Calculated properties

At the r2SCANh level, cubic Mg₂Si shows an atomic volume of 21.2 Å³/atom. Measurements on it find a volume of 21.22 Å³/atom (diffraction).
At the r2SCAN level, Rb4Mg3F10 (space group I4/mmm) shows an atomic volume of 14.5 Å³/atom.
At the r2SCAN level, La3SiBr3 (space group I4132) shows an atomic volume of 33.1 Å³/atom. When it is measured, the volume is 32.08 Å³/atom (diffraction).
According to r2SCAN, OPb (space group P4/nmm) has an atomic volume of 21.2 Å³/atom. As measured, it has a volume of 19.65 Å³/atom (30 K, diffraction).
At the r2SCAN level, Cu₂NaS₂ (space group P-3m1) shows an atomic volume of 17.0 Å³/atom.
According to HSE06+D3, alpha-LiGaO2 (space group R-3m) has an atomic volume of 8.5 Å³/atom. Experimentally, LiGaO2 (Pna21) has a volume of 10.75 Å³/atom (diffraction).
According to r2SCAN, Ca₂Ga₂O₂Se₃ (space group P-3m1) has an atomic volume of 21.4 Å³/atom.
According to r2SCAN+rVV10, C₂H₆N₄S₂ (space group C2/c) has an atomic volume of 10.8 Å³/atom. As measured, C2H6N4S2 (C2/c) has a volume of 11.44 Å³/atom (diffraction).